r2SCAN+SOC run on Ga1 N2 Sn1 Ti4 [P-6m2] finished: V/N = 13.6 Å3/atom
HSE06 run on Ag1 Cu3 Rh1 [P2/m] finished: V/N = 13.6 Å3/atom
LDA run on Cs2RbBr3 [P-3m1] finished: V/N = 40.9 Å3/atom
rSCAN run on La1 Rb1 S2 [R3m] finished: V/N = 31.0 Å3/atom; vs experiment: La1 Rb1 S2 (R-3m): volume 30.54 Å³/atom (293 K, diffraction)
r2SCAN run on Br1 Cl1 H2 K4 [P2/m], under biaxial strain of -1.5% in the (001) plane finished: V/N = 28.0 Å3/atom
PET-OMat-S (machine-learned potential) run on Au2 Ga2 Se3 Te1 [C2] finished: V/N = 26.8 Å3/atom
PBEsol run on Ge1 In1 Te2 [R-3m], under biaxial strain of +3% in the (0001) plane finished: V/N = 28.0 Å3/atom
PBEsol run on Ge1 Hf1 [Pnma] finished: V/N = 17.8 Å3/atom
GAM run on 2H-GaP finished: V/N = 20.9 Å3/atom; vs experiment: GaP (F-43m): volume 20.24 Å³/atom (diffraction)
PBE0 run on F1 Ga1 K2 O2 [P-3m1] finished: V/N = 13.6 Å3/atom
LDA run on ScZr4 [I4/m] finished: V/N = 21.5 Å3/atom
WC run on CsCaTlF4 [I4mm] finished: V/N = 20.0 Å3/atom
r2SCAN+D3(BJ)+SOC run on Nb6ReAl [Pm-3] finished: V/N = 17.0 Å3/atom
PBEsol run on NiAu2CuSn2 [Immm] finished: V/N = 17.3 Å3/atom
r2SCAN+SOC run on Nb11 Os1 [Immm], at 6 gigapascals finished: V/N = 17.0 Å3/atom
r2SCAN run on AlBN2 [R3m], at 1.5 GPa finished: V/N = 8.1 Å3/atom
SevenNet-l3i5 (machine-learned potential) run on Ge1 Nb1 Pd1 [I4mm] (remark: doubtful: it relaxed to a cell whose proportions differ from the given one's by over 8%) finished: V/N = 16.2 Å3/atom
vdW-DF2 run on InScAl2Sb4 [I-4] finished: V/N = 35.6 Å3/atom
vdW-DF-C09 run on Pd2 Zn3 [R-3m] finished: V/N = 13.7 Å3/atom
PBEsol run on ScIrGa2 [Cmcm], at 4.5 GPa finished: V/N = 15.9 Å3/atom
WC run on Cd4 Pb1 S4 Se1 [R3m] finished: V/N = 27.0 Å3/atom
PBEsol run on K2NaIBr2 [Immm] finished: V/N = 34.3 Å3/atom
r2SCAN run on AgGaI4 [I-4] finished: V/N = 41.1 Å3/atom
r2SCAN run on N6 Nb2 W1 Zr3 [P3m1] finished: V/N = 11.2 Å3/atom